Simulation summary

According to DFT-PBEsol, YSc intermetallic in P-6m2 (-1.2% biaxial strain parallel to (0001)) has a density of states within about 0.2 eV of the Fermi level of 1.992 states/eV per atom, a mean Fermi velocity of 2.267 10⁵ m/s, an energy relative to the unstrained cell of 2.838 meV/atom and a mean in-plane stress, positive in tension of -1.230 GPa.
According to DFT-PBE, rock-salt YAs in Fm-3m has a density of states within about 0.2 eV of the Fermi level of 0.109 states/eV per atom, a shear modulus (Hill average) of 53.10 GPa, a Young's modulus (Hill average) of 130.2 GPa, an elastic constant C11 of 185.5 GPa, an elastic constant C12 of 26.09 GPa and an elastic constant C44 of 40.24 GPa.
Measurements on TiSi2 (Fddd) find a melting point of 1500 °C (congruent). At the DFT-r2SCAN level, C54 TiSi2 in Fddd shows a density of states within about 0.2 eV of the Fermi level of 0.342 states/eV per atom and a melting point of 1724 K.
At the DFT-PBE level, LiRhCuBi intermetallic in F-43m (cell parameters taken from LiRhPdBi) shows a density of states within about 0.2 eV of the Fermi level of 0.654 states/eV per atom and a mean Fermi velocity of 4.554 10⁵ m/s.
At the DFT (LDA) level, RbC<sub>8</sub> (rubidium carbide) in P6/mmm (uniaxially strained by +1% along [0001]) shows a density of states within about 0.2 eV of the Fermi level of 0.236 states/eV per atom, an energy relative to the unstrained cell of 0.094 meV/atom and a uniaxial stress, positive in tension of 0.466 GPa.
At the DFT-PBEsol level, Pt<sub>3</sub>PdGeSi<sub>3</sub> in Pm shows a density of states within about 0.2 eV of the Fermi level of 0.244 states/eV per atom.
According to DFT-r2SCAN, BaPd2Ge2 in I4/mmm (at 8 GPa) has a density of states within about 0.2 eV of the Fermi level of 0.681 states/eV per atom.
At the PBEsol+D3(BJ) level, NaCuGaS<sub>3</sub> (sodium copper gallium sulfide) in Imm2 shows a density of states within about 0.2 eV of the Fermi level of 0.436 states/eV per atom.
According to DFT-PBE, Ru6BSi2 in P-62m (on the lattice of Ni6BSi2) has a density of states within about 0.2 eV of the Fermi level of 0.710 states/eV per atom.
According to DFT-PBE, HfWZr<sub>2</sub>Si<sub>4</sub> (hafnium tungsten zirconium silicide) in Pm (uniaxially strained by -1% along [010]) has a density of states within about 0.2 eV of the Fermi level of 0.446 states/eV per atom.
At the LDA (VWN) level, TiNbCo4 in F-43m shows a density of states within about 0.2 eV of the Fermi level of 1.453 states/eV per atom.
According to rev-vdW-DF2, PtSeS in P3m1 has a density of states within about 0.2 eV of the Fermi level of 0.169 states/eV per atom.
According to DFT-PBE, Co<sub>2</sub>GaAl intermetallic in P4/mmm (under biaxial strain of +2% in the (110) plane, other dimensions fixed) has a density of states within about 0.2 eV of the Fermi level of 0.570 states/eV per atom, a mean Fermi velocity of 2.430 10⁵ m/s, an energy relative to the unstrained cell of 11.75 meV/atom and a mean in-plane stress, positive in tension of 7.702 GPa.
At the DFT-r2SCAN level, RuNiAg<sub>2</sub> intermetallic in R3m shows a density of states within about 0.2 eV of the Fermi level of 0.930 states/eV per atom and a mean Fermi velocity of 3.549 10⁵ m/s.
According to LDA (VWN), TaPtGe in P4/nmm (at 2 GPa) has a density of states within about 0.2 eV of the Fermi level of 0.675 states/eV per atom.
According to DFT-PBEsol, Hf<sub>2</sub>Zr<sub>3</sub>N<sub>5</sub> (hafnium zirconium nitride) in I4/mmm (remark: doubtful) has a density of states within about 0.2 eV of the Fermi level of 0.310 states/eV per atom.
According to DFT-PBEsol, TaTi<sub>3</sub>Si<sub>3</sub>Ge in Pmm2 has a density of states within about 0.2 eV of the Fermi level of 0.603 states/eV per atom.
According to vdW-DF2, PtHg<sub>2</sub> intermetallic in P4/mmm has a density of states within about 0.2 eV of the Fermi level of 0.308 states/eV per atom and a mean Fermi velocity of 9.922 10⁵ m/s.
According to DFT (LDA), AgCu<sub>2</sub>Al intermetallic in F-43m has a density of states within about 0.2 eV of the Fermi level of 0.258 states/eV per atom and a mean Fermi velocity of 12.57 10⁵ m/s.
At the SCAN level, Ti<sub>2</sub>Ru<sub>3</sub>RhAl<sub>2</sub> intermetallic in P4/mmm (under biaxial strain of +2% in the (001) plane, other dimensions fixed) shows a density of states within about 0.2 eV of the Fermi level of 0.330 states/eV per atom.
As measured, unstrained Cr2Se3 (R-3) has an ordered moment of 2.6 μB (for Cr, 6.5 K, quoted from the magnetic structure study of Adachi et al.). At the DFT (LDA) level, Cr<sub>2</sub>Se<sub>3</sub> (chromium selenide) in R-3 (uniaxially strained by +0.75% along [0001]) shows a density of states within about 0.2 eV of the Fermi level of 0.170 states/eV per atom and a largest spin moment on one atom of 2.957 μB.
According to PW91, Hf<sub>2</sub>ZrTiN<sub>4</sub> (hafnium zirconium titanium nitride) in P2/m (+2% biaxial strain parallel to (001)) has a density of states within about 0.2 eV of the Fermi level of 0.367 states/eV per atom.
At the optB88-vdW level, Au2Cu2In3Sn in Pmm2 shows a density of states within about 0.2 eV of the Fermi level of 0.332 states/eV per atom.
At the DFT-PBE level, Hf3Ge in Pm-3n (on the lattice of Nb3Ge) shows a density of states within about 0.2 eV of the Fermi level of 1.021 states/eV per atom, a shear modulus (Hill average) of 73.14 GPa, a Young's modulus (Hill average) of 196.0 GPa, an elastic constant C11 of 372.3 GPa, an elastic constant C12 of 119.4 GPa and an elastic constant C44 of 49.85 GPa.
At the TPSS level, MoCrB<sub>8</sub> (molybdenum chromium boride) in C2/m shows a density of states within about 0.2 eV of the Fermi level of 0.107 states/eV per atom.
At the DFT-PBE level, Cu3Se2 in P-421m shows a density of states within about 0.2 eV of the Fermi level of 0.841 states/eV per atom.
At the DFT-r2SCAN level, Hf<sub>2</sub>MoN<sub>3</sub> (hafnium molybdenum nitride) in P-3m1 shows a density of states within about 0.2 eV of the Fermi level of 0.442 states/eV per atom.
At the DFT-PBEsol level, RuCoNiSi<sub>6</sub> (ruthenium cobalt nickel silicide) in P3m1 (+2% biaxial strain parallel to (0001)) shows a density of states within about 0.2 eV of the Fermi level of 0.364 states/eV per atom, an energy relative to the unstrained cell of 10.04 meV/atom and a mean in-plane stress, positive in tension of 5.487 GPa.
According to DFT-PBE, LuNi5 in P6/mmm has a density of states within about 0.2 eV of the Fermi level of 1.092 states/eV per atom, a spin polarisation near the Fermi level of -12.10 % and a largest spin moment on one atom of 0.280 μB.
According to DFT-PBEsol, PdNi3Sn2Si2 in Pm (-1.5% biaxial strain in the (001) plane) has a density of states within about 0.2 eV of the Fermi level of 0.464 states/eV per atom, an energy relative to the unstrained cell of 3.518 meV/atom and a mean in-plane stress, positive in tension of -2.393 GPa.
At the DFT-PBE level, InGe (indium germanide) in I-4m2 shows a density of states within about 0.2 eV of the Fermi level of 0.486 states/eV per atom and a mean Fermi velocity of 10.61 10⁵ m/s.
According to DFT-PBE, NbWO<sub>4</sub> (niobium tungsten oxide) in Cmmm (-2.4% biaxial strain parallel to (001)) has a density of states within about 0.2 eV of the Fermi level of 0.510 states/eV per atom, an energy relative to the unstrained cell of 21.08 meV/atom and a mean in-plane stress, positive in tension of -11.72 GPa.